Simulation summary

Within HSEsol, Ca2NiPd in Fm-3m (on the lattice of Ca2PtPd) (remark: doubtful) is found to have a total magnetic moment per atom of 0.07 μB/atom.

Within PBEsol, Zn2Ir3La in P6/mmm is found to have a formation energy per atom of -0.40 eV atom⁻¹.

Within r2SCAN+SOC, ordered CuIn0.5Ga0.5S2 in I-42m is found to have a mean atomic volume of 19.8 A^3/atom.

Within optB88-vdW, ordered Rb0.5Cs0.5ZnAs in P-3m1 is found to have a calculated min. direct gap of 0.201 eV.

Within LDA, ZrTaN in P4/nmm is found to have a formation energy per atom of -1.03 eV atom⁻¹.

Ruddlesden–Popper PbCs2Cl2I2 was studied in r2SCAN, where its mean atomic volume equals 44.5 A^3/atom.

Pt2Mo-type Ni2V (-0.8% biaxial strain in the (010) plane) was studied in PBEsol, where its mean atomic volume equals 10.9 A^3/atom. In experiments on unstrained Ni2V (Immm), the volume is 11.57 Å³/atom (diffraction).

BAl3P2As2 in Pmm2 was studied in PET-OMat-S (machine-learned potential), where its formation energy per atom equals -0.30 eV atom⁻¹.

Within vdW-DF2, RhAu2Fe in I-4m2 (at 4 GPa) is found to have a mean atomic volume of 17.1 A^3/atom.

Pd4NbHf in Pmmm was studied in PBEsol, where its formation energy per atom equals -0.60 eV atom⁻¹.

Within r2SCAN, W3V2C2N3 in P-6m2 is found to have a phonon-induced electrical resistivity parallel to the basal plane at 300 K of 51.69 uOhm cm, an electron-phonon mass enhancement parameter λ of 0.445 and an electronic mean free path ℓ at 300 K of 6.206 nm.

ZnLaNi2As2 in P-3m1 (on the lattice of MgLaNi2As2) was studied in HSE06, where its density of states within about 0.2 eV of the Fermi energy equals 0.438 states/eV per atom.

SnGe4Si in P3m1 was studied in TPSS, where its calculated band gap equals 0.00 eV.

Within PBEsol, In4S4TeSe in Imm2 is found to have a polycrystalline transverse sound velocity of 1.580 km s⁻¹ and a Debye temperature from elastic constants of 166.4 K.

ZnCdMgTeSe2 in Pm was studied in PET-OMat-S (machine-learned potential), where its formation energy per atom equals -0.75 eV atom⁻¹.

Within r2SCAN, Ti2HfSb in P4/mmm is found to have a density of states within about 0.2 eV of the Fermi energy of 1.024 states/eV per atom, a mean carrier speed at the Fermi energy of 2.599 10⁵ m/s, a ħω_p (directional average) of 3.186 eV, an intraband plasma energy for polarisation parallel to the basal plane of 3.108 eV, a c-axis Drude plasma frequency of 3.335 eV and an orientationally averaged ρλ figure of merit of 14.00 10⁻¹⁶ Ω m².